Calculated properties

* HfTeS4 (C2/m): rVV10 volume 24 Å³/atom
* MgSc3Pt2 (P4/mmm): DFT-r2SCAN volume 19 Å³/atom
* V3TiC4 (vanadium titanium carbide) (Cmmm): DFT-r2SCAN volume 9 Å³/atom
* ordered Cd0.75Zn0.25S0.125Se0.875 (P3m1), (0001) in-plane biaxial strain of +3%: Stillinger-Weber (force field) volume 27 Å³/atom
* SrSnWO6 (strontium tin tungsten oxide) (P312): r²SCAN+D3(BJ)-ATM volume 14 Å³/atom
* ordered ZnS0.5Se0.5 (P-4m2), (001) in-plane biaxial strain of +1.6%: PET-OMAD-S (machine-learned potential) volume 21 Å³/atom
* V5Zn intermetallic (Cmmm): DFT-r2SCAN volume 13 Å³/atom
* InHgBi2As2 (indium mercury bismuth arsenide) (Pm): HSE12 volume 27 Å³/atom
* RbSbO2 (C2/c): r²SCAN+D4 volume 21 Å³/atom
* alpha-quartz silicon(IV) oxide (P3221): BKS (force field) volume 13 Å³/atom [observed: volume 12.56 Å³/atom (diffraction)]
* La2YFe3Si6 (lanthanum yttrium iron silicide) (C2/m): WC volume 17 Å³/atom
* NaTlS2 (sodium thallium sulfide) (P-6m2): DFT-HSE06 volume 28 Å³/atom
* In2Si2O7 (indium pyrosilicate) (C2/m): DFT-r2SCAN volume 12 Å³/atom [observed: volume 11.89 Å³/atom (300 K, diffraction)]
* Lu3ScB8 (lutetium scandium boride) (P6/mmm): PET-OMat-S (machine-learned potential) volume 11 Å³/atom
* AlB2P3 (P3m1): DFT-r2SCAN volume 14 Å³/atom
* NiS (Fm-3m): PET-MAD-S 1.6 (machine-learned potential) volume 13 Å³/atom [observed: NiS (R3m): volume 13.96 Å³/atom (diffraction)]